Simulation summary

| Crystal | Symmetry | System | measured | Method | Remark | Result |
|---|---|---|---|---|---|---|
| In3NPAs | Cm | - | - | PBE | - | shear modulus (Hill average) 31.75 GPa; Young's modulus (Hill average) 82.34 GPa; Poisson's ratio (Hill average) 0.297; Vickers hardness (empirical estimate) 4.795 GPa; longitudinal speed of sound in a polycrystal 4.470 km/s; transverse speed of sound in a polycrystal 2.403 km/s |
| SbScSe₂Te | R3m | 2D sheet, layer count 1 | - | LDA | doubtful | electron affinity 4.13 eV |
| AlSb | F-43m | (110) surface, 13.2 Å film | - | PET-OMAD-S (machine-learned potential) | - | surface energy 0.61 J/m² |
| Ga₂Zr | Cmmm | (010) surface, 6.5-Å-thick slab | - | vdW-DF-C09 | doubtful: it includes the strain energy of another functional's geometry | surface energy 1.55 J/m² |
| Au (gold) | - | substitutional manganese, 1 of 27 replaced | - | PBE | - | spin polarisation near the Fermi level -3.02 %; net spin moment of the cell 4.801 μB; largest spin moment on one atom 4.250 μB |
| AlAs₂B | R3m | (112̄0) surface, 3.7-Å-thick slab | - | PBE | - | ionization potential 5.49 eV |
| Al₈AsP₄Sb₃ | R3m | neutral missing antimony atom, supercell of 32 atoms | - | PBE+D3(BJ) | doubtful | net spin moment of the cell 0.333 μB; largest spin moment on one atom 0.111 μB |
| WC-type niobium(III) nitride | P6̄m2 | (112̄0) surface, 7.4-Å-thick slab | - | vdW-DF | doubtful: it includes the strain energy of another functional's geometry | surface energy 2.92 J/m² |
| AlGaIn₂P₄ | Cm | (010) surface, 4.0-Å-thick slab | - | r2SCAN | - | surface energy 0.65 J/m² |
| CSi3 | P3m1 | (11-20) surface, 5.1 Å film | - | LDA | - | work function 5.23 eV |
| AlLuNiRe | F4̄3m | (110) surface, 6.7-Å-thick slab | - | MACE-MPA-0 (machine-learned potential) | - | surface energy 1.52 J/m² |
| HfTiO₄ (hafnium titanate) | P2₁2₁2 | (010) surface, 10.1-Å-thick slab | - | RPBE | - | ionization potential 6.63 eV |
| C₂CrNb | P6̄m2 | (112̄0) surface, 7.3-Å-thick slab | - | PBE | doubtful | calculated band gap 0.00 eV |
| TiCrCl6 | R3 | sheet, 1 layer | - | LDA | - | work function 5.43 eV |
| ORbTl | P4/nmm | (100) surface, 12.7-Å-thick slab | - | PBE+D3 | - | electron affinity 2.89 eV |
| D019 Ti3In | P63/mmc | (0001) surface, 4.7 Å film | - | PBEsol | - | work function 4.34 eV |
| antifluorite disodium selenide | Fm3̄m | (110) surface, 19.4-Å-thick slab | - | rSCAN | doubtful: it includes the strain energy of another functional's geometry | surface energy 0.40 J/m² |
| CGe₂Si₂Sn | Imm2 | (010) surface, 3.8-Å-thick slab | - | PBEsol | - | surface energy 0.80 J/m² |
| Ni₂ScSi₂ | I4/mmm | - | - | PBE | doubtful: the average over energy may be far from the value at the Fermi level itself, and can even change the other way | density of states within about 0.4 eV of the Fermi level 0.637 states/eV per atom |
| CdTe (cadmium(II) telluride) | - | - | volume = 34.01 Å³/atom (diffraction) | PBE | - | volume 36.3 Å³ per atom |
| Mg2CdZnS4 | P3m1 | - | - | PBE | - | elastic constant C13 38.91 GPa; elastic constant C33 97.07 GPa; elastic constant C44 17.51 GPa |
| cubic diamond (carbon) | - | - | longitudinal speed of sound = 18200 m/s (diamond, natural diamond), transverse speed of sound = 12.3 km/s (diamond, derived from measured elastic constants), Debye temperature = 1860 K (diamond, approximate value) | Tersoff (force field) | - | longitudinal speed of sound in a polycrystal 18.53 km/s; transverse speed of sound in a polycrystal 12.75 km/s; elastic Debye temperature 2317 K |
| AgCd | P6̄m2 | (112̄0) surface, 6.0-Å-thick slab | - | PBE | doubtful | density of states within about 0.2 eV of the Fermi level 0.334 states/eV per atom |
| HfO₄Sn | Cmmm | (010) surface, 10.2-Å-thick slab | - | PBE | - | calculated band gap 1.20 eV |
| CdMgO₆Sn₂ | R3 | aluminum incorporated on the tin sublattice (site 1 of 2), Al doping level: 12.5% | - | PBEsol | - | calculated widest gap near the Fermi level 1.777 eV; calculated gap between filled and empty levels 0.000 eV |
| Ba₂HfNbO₆ | P4/mmm | neutral oxygen interstitial, 30-site supercell, all Δμ = 0 relative to the elemental phases | - | SevenNet-l3i5 (machine-learned potential) | - | formation energy -1.27 eV |
| Mo₂ReS₆ | Cm | - | - | PET-OMat-S (machine-learned potential) | doubtful: it includes the strain energy of another functional's geometry | formation energy -0.69 eV per atom |
| wurtzite ZnS | P63mc | (10-10) surface, 16.2 Å film | bulk ZnS (2H, P63mc): band gap = 3.91 eV (2 K, gap at Gamma) | LDA | - | calculated smallest direct gap 2.227 eV |
| Li2Ga2S3O | Pc | - | - | PBEsol | - | density 3.211 g/cm³; mean distance to the nearest neighbour 2.049 Å; lattice constant a 5.821 Å; lattice constant b 6.370 Å; lattice constant c 9.232 Å; β of the conventional cell 126.7 ° |
| PbWO₄ (lead tungsten oxide) | C2/c | neutral missing tungsten atom, 24-site supercell, all Δμ = 0 relative to the elemental phases | - | PBEsol | doubtful: it includes the strain energy of another functional's geometry | formation energy 12.89 eV |
| AlBP₂ | C2/m | (100) surface, 17.7-Å-thick slab | - | PET-OMAD-S (machine-learned potential) | - | surface energy 0.75 J/m² |
| SSe₂TeW₂ | P3m1 | neutral missing tellurium atom, 24-site supercell, all Δμ = 0 relative to the elemental phases | - | MACE-MPA-0+D3(BJ) (machine-learned potential) | - | formation energy 1.32 eV |